Simulation summary

Crystal  Symmetry  lab value  Method  Remark  net magnetic moment μ [μB/atom]
PtCe  Cmcm  -  DFT (PBEsol)  -  0.2
huntite-type gadolinium iron borate  -  -  r²SCAN+D4  in its own antiferromagnetic order  0.0
Zr₅Ge₃  P6₃/mcm  -  SCAN  -  0.0
alpha-chromium  -  -  HSEsol  in its own antiferromagnetic order  0.0
PdGd  Cmcm  -  rVV10  in its own antiferromagnetic order  0.0
cubic CoSe2  Pa-3  -  MS2  -  0.3
lithium manganese phosphate  Pnma  -  BLYP  in its own antiferromagnetic order  0.0
B2 RhHf  -  -  AM05  -  0.0
CdCl2-type cobalt chloride  R-3m  -  revPBE+D3  D3 may have made this false; in its own antiferromagnetic order  0.0
B2 GaRu  Pm-3m  -  HSE06+D3  -  0.1
Al₂₀V₂La  Fd-3m  -  BLYP  -  0.0
γ-TiAl  P4/mmm  -  r²SCAN0  in its own antiferromagnetic order  0.0
A15 IrTi₃  Pm-3n  -  BEEF-vdW  -  0.0
6H-B phase of NiBa₃Sb₂O₉  -  -  r²SCAN+rVV10  in its own antiferromagnetic order  0.0
tetragonal dimolybdenum nitride  -  -  rVV10  -  0.0
rock salt uranium nitride  -  -  r²SCAN-L  in its own antiferromagnetic order  0.0
B2 FeTi  -  -  BEEF-vdW  -  0.0
Mn2Mo3O8  P63mc  -  RPBE  -  0.0
orthorhombic Ruddlesden–Popper La4310  Cmce  -  B3LYP  -  0.2
Al₂₀Ti₂La  Fd-3m  -  vdW-DF-cx  -  0.0
NbFeSb  F-43m  -  rVV10  -  0.0
In₂EuAs₂  P6₃/mmc  saturation moment per atom = 1.4 μB (hexagonal, single crystal, in a saturating field, 5 K, SQUID magnetisation)  PBE0  -  1.4
fcc nickel  -  saturation moment per atom = 0.604 μB (fcc)  vdW-DF-cx  -  0.6
NiTa2O6  P42/mnm  -  BEEF-vdW  in its own antiferromagnetic order  0.0
strontium hexaferrite  P6₃/mmc  saturation moment per atom = 0.644 μB (M-type hexagonal ferrite (magnetoplumbite), 0 K)  HSEsol  -  0.6
B2 HfRu  Pm-3m  -  PBE0  -  0.0
FeCaSi₂O₆  C2/c  -  optB86b-vdW  -  0.4
MgCr2O4  Fd-3m  -  optB86b-vdW  in its own antiferromagnetic order  0.0
Gd5Si3  P63/mcm  -  DFT (PBEsol)  -  4.7
filled skutterudite Os₄CeP₁₂  -  -  MS2  in its own antiferromagnetic order  0.0
CuHgSe₂O₆  P2₁/c  -  r²SCAN+D4  in its own antiferromagnetic order  0.0
MoPt2-type VPt2  Immm  -  LAK  in its own antiferromagnetic order  0.0